How well do first-principles methods describe C12H14N4S2 (P-1)?

### Volume
| source | value | notes |
|---|---|---|
| lab | 10.66 Å³/atom | 293 K, diffraction |
| r2SCAN+rVV10 | 9.91 Å³/atom | calculated |